Benchmark for La3CuSiS7 (P63)

Lattice constant a. Calculations give 10.36 Å with DFT-r2SCAN and 10.22 Å with DFT-PBEsol. Experiment gives 10.28 Å (hexagonal).

Lattice constant c. Calculations give 5.76 Å with DFT-PBEsol and 5.85 Å with DFT-r2SCAN. In the lab it is 5.755 Å (hexagonal) and 5.799 Å (single crystal, 100 K, single-crystal X-ray diffraction).